formula & symmetry & system & functional & remark & maximum zone-center phonon frequency (no LO-TO splitting) [cm-1] & lab value \\
\hline
FeCoSi & P3m1 & - & PET-OMat-S (machine-learned potential) & without LO-TO splitting & 342 & - \\
AgW3 & Fm-3m & lattice parameters set to FeW3 values & PET-OMat-S (machine-learned potential) & without LO-TO splitting & 220 & - \\
GaAl4As2Sb3 & I-4m2 & - & PET-OMat-S+D3(BJ) (machine-learned potential) & without LO-TO splitting & 359 & - \\
InAl5P6 & C222 & - & PET-MAD-S 1.6+D3(BJ) (machine-learned potential) & without LO-TO splitting & 448 & - \\
Cu2CdGeS2Te2 & Fmm2 & - & PET-MAD-S 1.6+D3(BJ) (machine-learned potential) & without LO-TO splitting & 312 & - \\
Ga2Al5P4As3 & R3m & - & PET-MAD-S 1.6 (machine-learned potential) & without LO-TO splitting & 458 & - \\
CuRhNi2Al2 & Amm2 & - & MACE-MPA-0 (machine-learned potential) & without LO-TO splitting & 309 & - \\
Hf4Ir2Co & R-3m & - & PET-OMat-S (machine-learned potential) & without LO-TO splitting & 161 & - \\
Sb4Te2S & R-3m & - & DFT (LDA) & without LO-TO splitting & 204 & - \\
Ag7Al & Fm-3m & - & DFT-HSE06 & without LO-TO splitting & 184 & - \\
Cd2SnSSe2 & P-3m1 & - & PET-MAD-S 1.6 (machine-learned potential) & without LO-TO splitting & 218 & - \\
MoFeGa & I4mm & - & DFT-HSE06 & doubtful; without LO-TO splitting & 292 & - \\
O3-NaCoO2 & R-3m & +0.5% strain applied along the [1-100] axis & DFT-PBEsol & without LO-TO splitting & 575 & unstrained NaCoO2 (alpha, three-layer hexagonal cell, R-3m): highest zone-centre phonon 586.4 cm⁻¹ (powder, 300 K, Raman) \\
Co2Pt3Ni2 & R3m & - & EAM (force field) & without LO-TO splitting & 294 & - \\
TiS2 & - & 2D slab & GFN1-xTB (tight binding) & without LO-TO splitting & 306 & - \\
Ti3WC2N2 & R-3m & - & PET-OMAD-S (machine-learned potential) & without LO-TO splitting & 709 & - \\